Benchmark for DyCoSn (Pnma)

Volume. Calculations give 20.36 Å³/atom with DFT (PBE), 19.35 Å³/atom with DFT (PBEsol), 20.52 Å³/atom with r2SCAN+rVV10 and 20.86 Å³/atom with DFT (r2SCAN). Measurements give 20.26 Å³/atom (diffraction).